Task: estimate the HSE06 result for MnC₄H₂N₈·6H₂O (space group P-1).
Answer: calculated least direct gap 2.18 eV

Q: What does HSE06 give for ZnGaPS (space group R3m)?
A: The calculated least direct gap is 2.90 eV.

Q: What does HSE06 give for AsMgNa (space group P4/nmm)?
A: The calculated least direct gap is 1.78 eV and the calculated band gap with spin-orbit coupling is 1.68 eV.

Task: estimate the HSE06 result for stannite CdCu₂Se₄Sn.
Answer: calculated least direct gap 0.61 eV and calculated band gap with spin-orbit coupling 0.54 eV
Measurements on CdCu2Se4Sn (I-42m) find a band gap of 0.96 eV (tetragonal) and a band gap of 0.9 eV (stannite, 298 K).

Task: estimate the r²SCAN+rVV10 result for Ba₁₁Cd₆Sb₁₂ (space group C2/m).
Answer: calculated least direct gap 0.45 eV

Q: What does HSE06 give for BaCuFS (space group P4/nmm)?
A: The calculated least direct gap is 2.76 eV and the calculated band gap with spin-orbit coupling is 2.76 eV.
Experimentally, it has a band gap of 3.2 eV (298 K, bulk sample, undoped) and a band gap of 3.2 eV (optical measurement).

Task: estimate the HSE06 result for GeO₄Ti (space group P2/c).
Answer: calculated least direct gap 4.25 eV and calculated band gap with spin-orbit coupling 3.94 eV

Q: What does HSE06 give for M-NbO₄Y?
A: The calculated least direct gap is 5.38 eV.
As measured, NbO4Y (C2/c) has a band gap of 4.1 eV.

Task: estimate the HSE06 result for Ga₂MgTe₄ (space group I-4).
Answer: calculated least direct gap 2.44 eV

Task: estimate the HSE06 result for BeGaPSe (space group R3m).
Answer: calculated least direct gap 3.40 eV and calculated band gap with spin-orbit coupling 2.29 eV

Q: What does HSE06 give for forsterite (Mg₂O₄Si)?
A: The calculated least direct gap is 6.70 eV.
Measurements on it find a band gap of 8.8 eV (forsterite, 298 K, approximate value).

Q: What does HSE06 give for BeMgSe₂ (space group I-42d)?
A: The calculated least direct gap is 3.65 eV.

Task: estimate the HSE06 result for orthorhombic O₅TiY₂.
Answer: calculated least direct gap 5.33 eV

Q: What does HSE06 give for marcasite-type P₂Ru (space group Pnnm)?
A: The calculated least direct gap is 1.80 eV, the density is 6.32 g/cm³ and the energy above competing phases is -86 meV/atom.
Measurements on it find a density of 6.261 g/cm³ (x-ray).

Task: estimate the HSE06 result for zinc-blende MgSe (space group F-43m).
Answer: calculated least direct gap 3.67 eV
In experiments on MgSe (F-43m), the band gap is 4.05 eV (zinc blende, 300 K).

Task: estimate the HSE06 result for Y3GaO6 (space group Cmc21).
Answer: calculated least direct gap 5.57 eV
As measured, Y3GaO6 (Cmc21) has a band gap of 5.49 eV (powder, UV-visible absorption).

Q: What does HSE06 give for double perovskite Ba₂MgMoO₆?
A: The calculated least direct gap is 3.51 eV and the calculated band gap with spin-orbit coupling is 3.45 eV.
Experimentally, Ba2MgMoO6 (Fm-3m) has a band gap of 2.7 eV (powder, diffuse reflectance).

Task: estimate the r2SCAN result for BaCu₃O₄ (space group Cmmm).
Answer: calculated least direct gap 0.94 eV

Task: estimate the HSE06 result for AsInSeZn (space group R3m).
Answer: calculated least direct gap 1.03 eV and calculated band gap with spin-orbit coupling 0.89 eV

Q: What does HSE06 give for SSeSi (space group P2₁/c)?
A: The calculated least direct gap is 3.95 eV and the calculated band gap with spin-orbit coupling is 3.84 eV.

Task: estimate the r²SCAN+D4 result for Br₂S₂ (space group Aea2).
Answer: calculated least direct gap 2.36 eV

Task: estimate the HSE06 result for Ag₂S₃ (space group C2/c).
Answer: calculated least direct gap 2.44 eV, density 3.97 g/cm³ and energy above competing phases 90 meV/atom

Task: estimate the HSE06 result for hexagonal GdInO₃.
Answer: calculated least direct gap 3.71 eV, density 7.39 g/cm³ and energy above competing phases -9 meV/atom

Q: What does HSE06 give for Cu2CdGeTeSe3 (space group Cm)?
A: The calculated least direct gap is 0.80 eV.